DFT results

compound & space group & system & experiment & functional & remark & result \\
\hline
monoclinic Si2C3 & C2/m, monoclinic & - & - & PBEsol & - & mean atomic volume 10 Å^3/atom \\
rhombohedral BiTlLi2Br6 & R-3, rhombohedral & - & - & r2SCAN & - & directional harmonic mean hole mass ⟨1/mh*⟩⁻¹ 0.742 m₀ \\
tetragonal ZnFe6Ge & P4/mmm, tetragonal & (001) plane strained biaxially by +1.6% & - & PBEsol & - & D(E) averaged from about 0.2 eV below to about 0.2 eV above EF 0.533 states/eV per atom; spin polarization ratio near the Fermi energy -5.73 %; largest single-site spin moment (m_max) 2.447 μB; energy relative to the unstrained structure 1.889 meV per atom; mean in-plane stress σ∥ (positive = tensile) 1.710 GPa \\
orthorhombic Ag2Sr2AsPO8 & Amm2, orthorhombic & under uniaxial strain of -1% in the [010] direction & - & HSE06 & - & calculated bandgap energy 3.4 eV \\
orthorhombic Mo4W3Ta & Pmmm, orthorhombic & keeping the TaV3Mo4 lattice & - & r2SCAN & - & electron-phonon coupling constant λ 0.240; mean free path of electrons at 300 K 22.16 nm \\
InS & R3m & -2.4% biaxial strain in the (0001) plane & unstrained InS (Pnnm): smallest direct gap 2.44 eV (single crystal, 300 K, optical measurements) & LDA & - & calculated minimum direct band gap 0.997 eV \\
monoclinic ordered NbS1.5Se0.5 & Pm, monoclinic & - & - & PBEsol+DMFT & - & calculated bandgap energy 0.0 eV \\
RbNaSe & P4/nmm & - & - & MACE-MPA-0 (machine-learned potential) & - & C44 10.70 GPa; polycrystalline Poisson's ratio ν (Hill average) 0.269; longitudinal acoustic velocity (polycrystalline average) 3.272 km s⁻¹; S-wave velocity of the polycrystalline material 1.838 km s⁻¹; ΘD (elastic) 192.2 K \\
Ti2Te5Se & Pm & - & - & r2SCAN & doubtful: it includes the strain energy of another functional's geometry & mixing enthalpy with respect to P21/m TiSe3 and P21/m TiTe3 4.584 meV per atom \\
orthorhombic SnCaSe3 & Pnma, orthorhombic & - & - & LDA & - & calculated minimum direct band gap 0.273 eV \\
Ti2Ge & P4/nmm & - & - & r2SCAN & - & ΔEf -0.6 eV atom⁻¹ \\
HfZr2Ga3Al6 & Fmmm & - & - & MS-PBEl & doubtful: the cell isn't fully relaxed & D(E) averaged from about 0.4 eV below to about 0.4 eV above EF 0.319 states/eV per atom; mixing enthalpy with respect to I4/mmm HfGaAl2 and I4/mmm ZrGaAl2 0.367 meV per atom \\